Computed values

At the PBEsol level, YGa2 in #191 ((0001) in-plane biaxial strain of +3.6%) shows a minimum optical phonon frequency ω_min at the Γ point (imaginary modes negative) of 37.49 cm^-1.
According to PET-OMAD-S (machine-learned potential), CaCuO2 in #123 (at a pressure of 10 GPa) (remark: without LO-TO splitting) has a highest phonon wavenumber at q = 0 (without LO–TO splitting) of 650 cm^-1. When CaCuO2 (infinite-layer, P4/mmm) is measured, the highest zone-centre phonon is 573 cm⁻¹ (film, 300 K, infrared reflectivity).